PET-MAD-S 1.6 (machine-learned potential) gives Fr2NiH4 in I4/mmm, #139 a mean atomic volume of 25 A^3/atom.
PBEsol gives Ta8Ru in I4/mmm a mean atomic volume of 17 A^3/atom.
r2SCAN predicts that Cs2Na2HfSe4 in C222, #21 has a mean atomic volume of 37 A^3/atom.
PET-MAD-S 1.6 (machine-learned potential) predicts that Au2Cu in Cmcm, #63 (-1% isotropic strain within the (001) plane) has a mean atomic volume of 16 A^3/atom.
r2SCAN gives LuBiO4 in P21/c a mean atomic volume of 13 A^3/atom.
r2SCAN gives MoWCoNi2Si4 in C2, #5 (external pressure of 8 GPa) a mean atomic volume of 13 A^3/atom.
In experiments on unstrained ZnSe (P63mc), the volume is 22.39 Å³/atom (diffraction). r2SCAN gives wurtzite ZnSe in P63mc (-1.5% uniaxial strain along [11-20]) a mean atomic volume of 23 A^3/atom.
In the lab, unstrained CoB (Pnma) shows a volume of 7.86 Å³/atom (diffraction). TM gives cobalt monoboride in Pnma, #62 (+1.5% isotropic strain within the (100) plane) a mean atomic volume of 8 A^3/atom.
r2SCAN gives ScZr2NbC4 in P2/m, #10 a mean atomic volume of 12 A^3/atom.
r2SCAN gives Fe4CoNi15 in P4/mmm (at 3 GPa) a mean atomic volume of 11 A^3/atom.
PBEsol gives Cs2AgRhF6 in Fm-3m a mean atomic volume of 17 A^3/atom.
r2SCAN predicts that Sc2Al3SiGe in P-1, #2 (+3% isotropic strain within the (001) plane) has a mean atomic volume of 18 A^3/atom.
rev-vdW-DF2 gives V3Te2Se4 in Cm, #8 (+2% axial strain in the [010] direction) a mean atomic volume of 21 A^3/atom.
MACE-MPA-0 (machine-learned potential) predicts that SnZn3S2Se2 in Cmm2, #35 has a mean atomic volume of 24 A^3/atom.
PBEsol gives Co5GaC2 in Immm, #71 (+0.5% isotropic strain within the (001) plane) a mean atomic volume of 9 A^3/atom.
r2SCAN gives Mg2Zn3Se5 in Imm2, #44 a mean atomic volume of 24 A^3/atom.